r²SCAN predicts that C3NZr4 [R-3m] has a rigidity modulus of 181 GPa and a Young's modulus (Y) of 432 GPa.
r²SCAN gives Mn2FeB2 [P4/mbm] a compression modulus of 220 GPa.
r²SCAN predicts that Mg24Y5 [I-43m] has a volumetric mass density of 2.39 g cm⁻³, a decomposition energy ΔE_d (compound minus competing phases) of 10 meV atom⁻¹, a cohesive energy E_c of 2.19 eV per atom and a density of states at the Fermi energy of 0.62 per eV per atom.
r2SCAN+rVV10 gives GaRa2S5Sb [Pnma] a rigidity modulus of 18 GPa and a Young's modulus (Y) of 44.8 GPa.
r2SCAN, by a search for non-collinear orders gives Co2Ge2La [I4/mmm] a net moment μ_net with unconstrained spin directions of 0.00 μB per formula unit.
r²SCAN predicts that BaMgO6SrW [F-43m] has a r2SCAN high-frequency relative permittivity of 4.15.
r2SCAN+rVV10 predicts that AsLiSe2 [Cc] has a compression modulus of 25 GPa.
r2SCAN+U predicts that NiTiTeO6 [R3] has a rigidity modulus of 96 GPa and a Young's modulus (Y) of 237 GPa.
r2SCAN+U gives spinel mercury chromite a largest atomic magnetic moment of 2.50 μ_B, a J_s of 0.85 T and an energy by which FM order is favored over the best competing order of 3 meV per magnetic atom. Experiment gives it an ordered moment of 1.74 μB (for Cr, assuming a single magnetic phase, at a low temperature, by neutron diffraction, on a polycrystal).
r2SCAN+rVV10 predicts that C4H12NBr [P4/nmm] has a ΔH_f of -0.24 eV per atom.
PBEsol+DMFT at 600 K with U = 6.6 eV, J = 0.84 eV and a fixed double counting predicts that MnCoCuGe2 [Pmma] (u: 6.6, j: 0.84, double counting: fixed, bands: pbesol, kelvin: 600) has a spectral weight on magnetic ions normalised to the total at the poorer edge of the DMFT energy gap, assigned 0 if there is no gap or a broad band sets it of 0.00 %.
r²SCAN predicts that Co2Fe2Ge [R-3m] has a compression modulus of 184 GPa.
HSE gives InPS4 [I-4] a calculated E_gap of 3.50 eV. In experiments on it, the band gap is 3.44 eV.
r2SCAN+rVV10 gives CuNb2Si2 [Immm] a net magnetic moment μ of 0.00 μ_B/atom.
r2SCAN+rVV10 gives diamond cubic silicon (no spin) a volume of 20.1 Å³/atom. Measurements on Si (Fd-3m) find a volume of 20.02 Å³/atom (298 K, diffraction).
r²SCAN gives AlPPt5 [P4/mmm] a net magnetic moment μ of 0.00 μ_B/atom.